DFT results

We ran r²SCAN on MgLu2O4 (Fd-3m, no. 227) and found that its heat of formation is -3.48 eV atom⁻¹. We ran N12 on half-Heusler ZrRuTe (+0.8% uniaxial strain along [111]) and found that its average volume per atom is 20.1 Å^3/atom. When KRbLaYTe4 (P2/m, no. 10) is calculated with DD-RSH-CAM, the theoretical energy gap is 2.51 eV. When unstrained CoFe (Pm-3m) is measured, the ordered moment is 2.9 μB (for Fe). When B2 CoFe (Pm-3m, no. 221) (-1% biaxial strain in the (111) plane) is calculated with HSE, the electronic DOS in a window of about ±0.2 eV centered on the Fermi energy is 0.132 states/eV per atom, the electron spin polarization in an energy window around EF is 71.42 %, the maximum atom-resolved spin moment is 3.326 μB, the energy difference ΔE with respect to the unstrained lattice is 2.859 meV per atom and the average in-plane stress (tensile positive) is -4.089 GPa. When ordered PbSnSeS0.5Te0.5 (Cm, no. 8) (+2% biaxial strain in the (001) plane) is calculated with DD-r2SCANH, the theoretical lowest direct bandgap is 0.642 eV. When Ba4P2O (Cmce, no. 64) (+0.5% biaxial strain in the (001) plane) is calculated with r2SCAN+SOC, the average volume per atom is 32.0 Å^3/atom. When Ni9CuAg2 (C2/m) is calculated with PBEsol+DMFT, the largest persistent d-electron local moment in the paramagnet is 0.358 μB, the largest instantaneous d-shell magnetic moment is 1.043 μB and the m*/m_band is 2.522. When Hf3Ru2Cu (P4/mmm, no. 123) is calculated with HSE, the heat of formation is -0.68 eV atom⁻¹. As measured, unstrained GaN (F-43m) has a highest zone-centre phonon of 552 cm⁻¹. When zincblende gallium nitride (F-43m, no. 216) (+2% biaxial strain in the (110) plane) is calculated with r²SCAN (remark: without LO-TO splitting), the highest-frequency Γ mode without LO–TO splitting is 536 cm⁻¹. When Li2AuGe (F-43m, no. 216) is calculated with HSE, the theoretical energy gap is 0.00 eV. We ran PET-OMat-S (machine-learned potential) on ordered Ga0.25Al0.75N (R-3m, no. 166) (-1.5% uniaxial strain along [1-100]) and found that its energy difference ΔE with respect to the unstrained lattice is 2.879 meV per atom and its uniaxial stress (tension positive) is -7.136 GPa. We ran r²SCAN on Sm2Rh6BC (Fm-3m, no. 225) (remark: doubtful: the cell isn't fully relaxed) and found that its magnetic moment is 0.95 μB/atom.